Compound, Space group, Functional, Average volume per atom [Å³/atom], measured
Sr2Mg3Pd4, Cmce, DFT-r2SCAN, 21.1, -
As1 Ba2 Ga2 Ge2, C2/m, DFT-r2SCAN, 27.2, -
Ru3 Si5 U2, C2/c, DFT-r2SCAN, 16.4, -
F6 Hg1 Mg1, R-3, DFT-r2SCAN, 13.0, -
Br4 Li1 Pb1 Rb1, P21/m, r2SCAN+rVV10, 31.4, -
Br3 Si1 Tb3, I4132, r2SCAN+rVV10, 27.1, "volume = 26.93 Å³/atom (293 K, diffraction)"
F7 Fe4 O1, Cm, r2SCAN+U, 12.0, -
Al1 Pd4 Sb1, Pnma, DFT-r2SCAN, 16.1, -